When GaI3O9 [P63] is calculated with PBEsol, the cell volume per atom is 14.2 Å³/atom. In the lab, it shows a volume of 14.56 Å³/atom (290 K, diffraction).